## Sc3IrZn2 (space group I4/mmm), I4/mmm order with 56% unlike pairs
PET-OMat-S (machine-learned potential) results
volume per atom: 18.0 Å³ per atom

## NiCo6Pt (space group P-6m2)
PBEsol+DMFT results
largest long-lived d-shell local moment in the paramagnetic state: 0.879 Bohr magnetons
largest instantaneous d-shell magnetic moment: 1.650 Bohr magnetons
mass enhancement factor: 2.293

## cubic zinc gallium sulfide (ZnGa2S4) (space group Fd-3m, #227)
SCAN results
CBM effective mass: 0.41 mₑ

## orthorhombic Li3NpS4 (space group Fmmm, #69)
PBEsol+SOC results
net magnetic moment μ: 0.22 μ_B/atom

## cubic TaCoSi (space group F-43m, #216)
DFT-LDA results
volume per atom: 14.1 Å³ per atom

## Cr3Ge (space group Pm-3n), -4.5% biaxial strain in the (111) plane
MS-B86bl results
remark: doubtful: the average over energy may be far from the value at the Fermi level itself, and can even change the other way
average DOS within approximately ±0.2 eV of the Fermi level: 0.692 states/eV per atom

## monoclinic HfTiS3Se (space group Cm, #8)
MS-PBEl results
computed energy band gap: 0.46 eV

## monoclinic PtMoO4 (space group P2/c, #13)
MS2 results
average DOS within approximately ±0.4 eV of the Fermi level: 0.400 states/eV per atom

## half-Heusler TiNiPb
SCAN results
volume per atom: 17.6 Å³ per atom

## monoclinic Cs3Nb2S11 (space group C2/c, #15)
DFT (PBEsol) results
remark: without LO-TO splitting
maximum zone-center phonon frequency (no LO-TO splitting): 521 cm-1

## Mn2CrGeS6 (space group R3), +4.5% uniaxial strain along [0001], other dimensions held
optB88-vdW results
net magnetic moment μ: 0.60 μ_B/atom

## Hf2VS4Te2 (space group Cm)
DFT-LDA results
remark: doubtful: it includes the strain energy of another functional's geometry
E_f: -1.14 eV per atom

## rhombohedral COSe (space group R3m, #160)
SevenNet-l3i5+D3(BJ) (machine-learned potential) results
remark: without LO-TO splitting
maximum zone-center phonon frequency (no LO-TO splitting): 2068 cm-1

## tetragonal MgSc2Rh (space group P4/mmm, #123)
r2SCAN meta-GGA results
average DOS within approximately ±0.2 eV of the Fermi level: 0.697 states/eV per atom
Voigt–Reuss–Hill shear modulus: 29.74 GPa
E_VRH: 78.31 GPa
C11: 115.7 GPa
C12: 71.06 GPa
C13: 60.15 GPa

## trigonal SrY2S3 (space group P-3m1, #164), initial space group P-3m1, form 2
WC results
average DOS within approximately ±0.2 eV of the Fermi level: 0.338 states/eV per atom

## orthorhombic LaPdInGa2 (space group Imm2, #44), under biaxial strain of +4.5% in the (100) plane
DFT (PBEsol) results
volume per atom: 22.0 Å³ per atom

## hexagonal Ba3As2N (space group P-62m, #189)
HSE06 hybrid DFT results
remark: doubtful: it includes the strain energy of another functional's geometry
E_f: -0.84 eV per atom

## tetragonal Hf2Co2Pt (space group P4/mbm, #127)
r2SCAN meta-GGA results
average DOS within approximately ±0.2 eV of the Fermi level: 0.629 states/eV per atom
near-EF spin polarization: 6.46 %
Voigt–Reuss–Hill shear modulus: 66.00 GPa
E_VRH: 176.0 GPa
C11: 255.7 GPa
C12: 142.1 GPa

## tetragonal SrZnF4 (space group I41/a, #88), under biaxial strain of +1% in the (100) plane
DFT (PBEsol) results
volume per atom: 14.4 Å³ per atom
observed: unstrained SrZnF4 (I41/a): volume 14.42 Å³/atom (diffraction)

## triclinic C28H18P6 (space group P-1, #2)
N12-SX results
computed energy band gap: 1.90 eV

## tetragonal BaRuO4 (space group I41/a, #88)
DFT (PBEsol) results
remark: not the ground state
E_f: -1.65 eV per atom

## trigonal CoAu3Ta4 (space group P-3m1, #164)
r2SCAN meta-GGA results
volumetric mass density: 15.04 g/cc
avg. NN distance rNN: 2.609 Å
cell parameter a: 3.837 Å
unit-cell edge length c: 11.90 Å
average distance from the Ta site to its first coordination shell: 2.751 Å

## tetragonal KLiSe (space group P4/nmm, #129)
HSE06 hybrid DFT results
remark: doubtful
hole effective mass (harmonic mean over directions): 1.004 mₑ

## hexagonal HfMoN2 (space group P-6m2, #187), at a pressure of 12 GPa
DFT (PBEsol) results
average DOS within approximately ±0.2 eV of the Fermi level: 0.363 states/eV per atom